Calculated properties

KBeN (Cmce) / PBE+D4 / calculated minimum direct energy gap: 1.744 eV
As2S3 (C2/m) / r2SCAN+D4 / volume per atom: 22.0 Å3/atom [experiment: As2S3 (P21/c): volume 23.38 Å³/atom (diffraction)]
MnSnCl₆ (R3), (0001) plane strained biaxially by +3%, remaining dimensions unchanged / BLYP / calculated band-gap energy: 1.09 eV
YbMg₂Bi₂ (P3̄m1), (0001) plane strained biaxially by +2.4%, remaining dimensions unchanged / DFT (PBE) / energy difference ΔE with respect to the unstrained lattice: 9.514 meV/atom / average in-plane stress (tensile positive): 2.008 GPa
PbZrO₂Se (P4/mmm) / PBE0 / calculated band-gap energy: 2.17 eV
InS (P6₃/mmc) / PBE+D3(BJ) / volume per atom: 26.4 Å3/atom [experiment: InS (Pnnm): volume 23.29 Å³/atom (diffraction)]
Sb₂STe₂ (Cm) / revTPSS (remark: doubtful: it includes the strain energy of another functional's geometry) / E_form: -0.13 eV per atom
SnGe₂C₃ (Cc), P1 ordering / DFT (PBEsol) / volume per atom: 13.1 Å3/atom
cubic perovskite MgSnO₃ / PBE0@PBE / calculated band-gap energy: 3.23 eV [experiment: MgSnO3 (phase not stated): optical gap 3.38 eV (film, direct allowed, spray-deposited from 1:1 Mg:Sn solution, annealed at 500 C, Tauc plot)]
HfWS₃Se (P3m1) / DFT-LDA (remark: doubtful: it includes the strain energy of another functional's geometry) / E_form: -1.23 eV per atom
Y₃TaO₇ (Cmmm) / HSE06@PBE / calculated band-gap energy: 5.24 eV
Sn₂GePb (P3m1) / PET-MAD-S 1.6 (machine-learned potential) / volume per atom: 33.8 Å3/atom
FeCo3 (P4/mmm), +1% biaxial strain in the (100) plane / AM05 / DOS near EF (about ±0.2 eV): 1.114 states/eV per atom / Fermi-surface average of vF: 2.949 10⁵ m/s / degree of spin polarisation around EF: -70.32 % / maximum spin magnetic moment on a single atom: 2.601 μ_B
Ba₂ScTaO₆ (P4/mmm) / hybrid DFT (HSE06) / calculated band-gap energy: 2.37 eV [experiment: Ba2ScTaO6 (Fm-3m): band gap 4.66 eV (powder, diffuse reflectance)]
CaPb₂Ti₃O₉ (P4mm) / optB88-vdW / harmonic average of the effective mass of holes over crystal directions: 0.697 mₑ
GaTaCGe (P3m1), biaxially strained by +2% in the (0001) plane / DFT (PBE) (remark: doubtful) / minimum first-shell distance around Ga: 2.029 angstrom